How well do first-principles methods describe D024 TiNi3?

Volume
- calculated, hybrid DFT (HSE06): 11.32 Å³/atom
- calculated, SevenNet-l3i5 (machine-learned potential): 11.67 Å³/atom
- calculated, PBE0: 11.31 Å³/atom
- calculated, DFT-PBEsol: 11.26 Å³/atom
- calculated, DFT-PBE: 11.76 Å³/atom
- calculated, RPBE: 12.08 Å³/atom
- calculated, DFT (LDA): 10.9 Å³/atom
- calculated, PET-OMATPES (a learned potential that was trained on r2SCAN), at its own relaxed structure and not DFT's: 11.39 Å³/atom
- calculated, vdW-DF2: 12.58 Å³/atom
- calculated, r2SCAN+D4: 11.3 Å³/atom
- calculated, DFT (r2SCAN): 11.38 Å³/atom
- calculated, optB88-vdW: 11.67 Å³/atom
- calculated, OFR2: 11.29 Å³/atom
- calculated, AM05: 11.25 Å³/atom
- lab: 11.67 Å³/atom (diffraction)

Formation energy
- calculated, DFT-PBE: -0.489 eV/atom
- calculated, AM05: -0.509 eV/atom
- calculated, DFT (r2SCAN): -0.465 eV/atom
- calculated, BEEF-vdW, with its ensemble's spread: -0.472 eV/atom
- calculated, vdW-DF-cx: -0.515 eV/atom
- calculated, MACE-MPA-0 (machine-learned potential): -0.468 eV/atom
- calculated, HSE06+D3: -0.48 eV/atom
- calculated, MACE-MPA-0 (a learned potential that was trained on PBE), at its own relaxed structure and not DFT's: -0.468 eV/atom
- calculated, DFT (LDA): -0.541 eV/atom
- calculated, PBE+D3: -0.517 eV/atom
- calculated, MS2: -0.454 eV/atom
- calculated, PBE0: -0.424 eV/atom
- calculated, DFT-PBEsol: -0.514 eV/atom
- calculated, hybrid DFT (HSE06): -0.408 eV/atom
- lab: -169 kJ/mol, or -0.437 eV per atom (formation enthalpy, by direct synthesis calorimetry)
- lab: -140.3 kJ/mol, or -0.3635 eV/atom (formation enthalpy)
- lab: -140 kJ/mol, or -0.363 eV/atom (formation enthalpy, D024)

Lattice constant c
- calculated, B3LYP: 8.349 Å
- calculated, r2SCAN0: 8.186 Å
- calculated, DFT-PBEsol: 8.211 Å
- calculated, revPBE: 8.384 Å
- calculated, OFR2: 8.211 Å
- calculated, r2SCAN+D4: 8.216 Å
- calculated, DFT (LDA): 8.126 Å
- calculated, DFT (r2SCAN): 8.242 Å
- calculated, r2SCAN+rVV10: 8.211 Å
- calculated, DFT-PBE: 8.326 Å
- calculated, AM05: 8.208 Å
- calculated, PBE0: 8.241 Å
- calculated, HSE06+D3: 8.118 Å
- calculated, hybrid DFT (HSE06): 8.245 Å
- lab: 8.32 Å (DO24)
- lab: 8.307 Å (D0_24)

Lattice constant a
- calculated, revPBE+D3: 5.013 Å
- calculated, revPBE: 5.14 Å
- calculated, r2SCAN0: 5.004 Å
- calculated, DFT (r2SCAN): 5.056 Å
- calculated, optB88-vdW: 5.094 Å
- calculated, vdW-DF-cx: 5.042 Å
- calculated, HSEsol: 4.988 Å
- calculated, PBE0: 5.035 Å
- calculated, DFT (LDA): 4.977 Å
- calculated, PBE+D3: 5.042 Å
- calculated, r2SCANh: 5.03 Å
- calculated, DFT-PBEsol: 5.033 Å
- calculated, DFT-PBE: 5.107 Å
- calculated, hybrid DFT (HSE06): 5.037 Å
- lab: 5.11 Å (η, hexagonal)